{"formula": "ordered InSe0.5S0.5", "sg": "#187", "xc": "PBE+D3(BJ)", "heat of formation [eV/atom]": -0.54}
{"formula": "RuCoGeSi", "sg": "#99", "case": "(110) biaxial strain, ε = -2%", "xc": "DFT (PBEsol)", "electronic DOS in a window of about ±0.2 eV centered on the Fermi energy [states/eV per atom]": 0.715, "⟨vF⟩ [10⁵ m/s]": 2.340, "strain energy [meV/atom]": 14.99, "avg. in-plane stress (+ = tension) [GPa]": -9.682}
{"formula": "ordered Ga0.6Al0.4P0.6Sb0.4", "sg": "#160", "xc": "DFT (PBEsol)", "volume per atom [Å³ per atom]": 23.5}
{"formula": "Sr2ScNbO6", "sg": "I4/m", "xc": "DFT (PBE)", "heat of formation [eV/atom]": -3.15}
{"formula": "Cu3Co3MnNb", "sg": "#115", "xc": "DFT (PBEsol)", "heat of formation [eV/atom]": 0.04}
{"formula": "AlInSe3", "sg": "#194", "xc": "DFT (PBEsol)", "C44 [GPa]": 31.46}
{"formula": "NbTaO5", "sg": "#25", "case": "-3% strain along [001], no Poisson relaxation", "xc": "DFT (PBE)", "electron effective mass [m_e]": 0.53}
{"formula": "SnSi5C6", "sg": "#156", "xc": "DFT (PBEsol)", "volume per atom [Å³ per atom]": 11.2}
{"formula": "Sc2InAl2N5", "sg": "R-3m", "case": "-1% uniaxial strain along [0001]", "xc": "DFT (PBEsol)", "volume per atom [Å³ per atom]": 10.3}
{"formula": "rock-salt CsF", "sg": "Fm-3m", "xc": "HSE06@PBE", "computed VBM–CBM gap [eV]": 7.25, "experiment": "band gap 9.9 eV (rocksalt)"}
{"formula": "marcasite-type OsP2", "sg": "Pnnm", "xc": "DFT (PBEsol)", "volume per atom [Å³ per atom]": 14.6, "experiment": "volume 14.64 Å³/atom (diffraction)"}
{"formula": "Al2CuRu", "sg": "#65", "case": "(100) biaxial strain, ε = -1.5%", "xc": "DFT (PBEsol)", "cell parameter a [Å]": 5.831, "lattice parameter b [Å]": 23.68, "c [Å]": 2.991, "theoretical density [g/cc]": 7.031, "average distance from each atom to its closest neighbor [Å]": 2.541, "minimum first-shell distance around Ru [Å]": 2.521}
{"formula": "ordered GaP0.125As0.875", "sg": "#8", "case": "under +1.8% shear between [001] and [010]", "xc": "HSE06@PBE", "computed VBM–CBM gap [eV]": 0.97}
{"formula": "RuIr2NbO8", "sg": "Cmm2", "case": "-0.5% biaxial strain in the (001) plane", "xc": "DFT (PBEsol)", "electronic DOS in a window of about ±0.4 eV centered on the Fermi energy [states/eV per atom]": 0.424, "strain energy [meV/atom]": 0.658, "avg. in-plane stress (+ = tension) [GPa]": -1.664}
{"formula": "In3GaSbBi3", "sg": "#25", "case": "uniaxial [100] strain of +1%", "xc": "PET-OMat-S (machine-learned potential)", "volume per atom [Å³ per atom]": 29.9}
{"formula": "ZrHf2C3", "sg": "#12", "xc": "MACE-MPA-0 (machine-learned potential)", "total energy with respect to the P2/m-ordered phase [meV/atom]": -1.506}